{"compound": "KTaO3", "space_group": "Pm-3m", "system": "at 10 GPa", "method": "PBEsol", "atomic volume [Å3/atom]": 12.2, "observed": "KTaO3 (Pm-3m) at ambient pressure: volume 12.69 Å³/atom (298 K, diffraction)"}
{"compound": "NiAs-type SnCu", "system": "-1.2% biaxial strain in the (0001) plane", "method": "PBEsol", "atomic volume [Å3/atom]": 18.0, "observed": "unstrained SnCu (P63/mmc): volume 19.33 Å³/atom (diffraction)"}
{"compound": "rock-salt CdS", "space_group": "Fm-3m", "method": "PBEsol", "atomic volume [Å3/atom]": 19.8, "observed": "CdS (F-43m): volume 24.81 Å³/atom (diffraction)"}
{"compound": "auricupride (AuCu3)", "system": "at 12 GPa", "method": "LDA", "atomic volume [Å3/atom]": 11.8, "observed": "AuCu3 (Pm-3m) at ambient pressure: volume 13.08 Å³/atom (diffraction)"}
{"compound": "cubic gallium(III) phosphide", "method": "LDA", "atomic volume [Å3/atom]": 19.6, "observed": "volume 20.24 Å³/atom (diffraction)"}
{"compound": "zinc-blende ZnSe", "space_group": "F-43m", "method": "PBE+D3", "atomic volume [Å3/atom]": 22.7, "observed": "volume 22.55 Å³/atom (diffraction)"}
{"compound": "MoP", "space_group": "P-6m2", "method": "r2SCAN", "atomic volume [Å3/atom]": 14.4, "observed": "volume 14.35 Å³/atom (diffraction)"}
{"compound": "AlB2-type magnesium diboride", "system": "at 5 GPa", "method": "PET-OMat-S (machine-learned potential)", "atomic volume [Å3/atom]": 9.3, "observed": "MgB2 (P6/mmm) at ambient pressure: volume 9.68 Å³/atom (diffraction)"}
{"compound": "CaAg3", "space_group": "Pm-3m", "method": "PBEsol", "atomic volume [Å3/atom]": 19.7}
{"compound": "Pb3NBi", "space_group": "Pm-3m", "method": "LAK", "atomic volume [Å3/atom]": 28.6}
{"compound": "B3 beryllium telluride", "system": "+1.2% biaxial strain in the (110) plane", "method": "PET-MAD-S 1.6 (machine-learned potential)", "atomic volume [Å3/atom]": 23.1}
{"compound": "HfNbC2", "space_group": "R-3m", "method": "r2SCAN", "atomic volume [Å3/atom]": 11.8}